[r2SCAN+rVV10] trigonal ScRhTe₃ [P-31c], spin-paired calculation: volume = 27 Å³/atom
[DFT (r2SCAN)] tetragonal SrCr₃Si [P4/nmm]: volume = 19 Å³/atom
[r2SCAN+rVV10] monoclinic CoCu₂GeAs₃ [C2/m]: volume = 16 Å³/atom
[r2SCAN+rVV10] rhombohedral Lu₂In₃P₅ [R-3m]: volume = 21 Å³/atom
[DFT (r2SCAN)] La3NiGe2 [Pnma]: volume = 26 Å³/atom
[r2SCAN+rVV10] monoclinic HgZn₂O₃ [P2₁]: volume = 13 Å³/atom
[DFT (r2SCAN)] monoclinic BaTi₂Se₅ [P2₁/m]: volume = 26 Å³/atom
[DFT (r2SCAN)] trigonal CaB₂TeO₆ [P-31c]: volume = 12 Å³/atom
[DFT (r2SCAN)] orthorhombic LaZn₂ [Imma]: volume = 22 Å³/atom; vs experimental value: volume = 23.00 Å³/atom (diffraction)
[DFT (r2SCAN)] Cs5KAsI3 [P21]: volume = 51 Å³/atom
[r2SCAN+rVV10] monoclinic Sb₃S₄ [C2/m]: volume = 25 Å³/atom
[r2SCAN+U] tetragonal Cu₂NiWO₅ [P4/nmm]: volume = 14 Å³/atom
[DFT (r2SCAN)] orthorhombic Cu₂PtSi [Pmmn]: volume = 13 Å³/atom
[r2SCAN+rVV10] triclinic NiBBi [P-1]: volume = 16 Å³/atom
[r2SCAN+rVV10] CrP2N5 [C2/c]: volume = 13 Å³/atom
[DFT (r2SCAN)] orthorhombic CrTi₂N₃ [Immm]: volume = 9 Å³/atom
[DFT (r2SCAN)] Ca3RuInP4 [Pmn21]: volume = 23 Å³/atom
[r2SCAN+rVV10] monoclinic UReO₆ [P2₁]: volume = 13 Å³/atom
[r2SCAN+U] orthorhombic Y₂Mn₂O₅ [Cmcm]: volume = 13 Å³/atom
[r2SCAN+rVV10] monoclinic SnSe₇ [P2]: volume = 26 Å³/atom
[DFT (r2SCAN)] Ta4N [I4/mmm]: volume = 15 Å³/atom
[DFT (r2SCAN)] cubic IrCu₂Ag [Fm-3m]: volume = 14 Å³/atom
[DFT (r2SCAN)] tetragonal Co₂Ni₄B [P4/nbm]: volume = 10 Å³/atom
[r2SCAN+rVV10] orthorhombic Au₂SbSe₃ [Pbcm]: volume = 27 Å³/atom
[r2SCAN+rVV10] monoclinic AuCrSnTe₅ [Cm]: volume = 29 Å³/atom
[r2SCAN+rVV10] monoclinic ScSbS₃ [P2₁/m]: volume = 25 Å³/atom
[r2SCAN+U+rVV10] orthorhombic Mn₂Sn₂O₅ [Cmcm]: volume = 14 Å³/atom
[DFT (r2SCAN)] monoclinic Zn₄HfN₄ [C2/m]: volume = 12 Å³/atom
[DFT (r2SCAN)] trigonal TaB₆ [P-3m1]: volume = 8 Å³/atom
[r2SCAN+rVV10] tetragonal AgZn₂AlTe₄ [I-42m]: volume = 29 Å³/atom
[r2SCAN+rVV10] Al2HfSe5 [R3m]: volume = 24 Å³/atom
[DFT (r2SCAN)] monoclinic FeGa₂Sn [Pm]: volume = 20 Å³/atom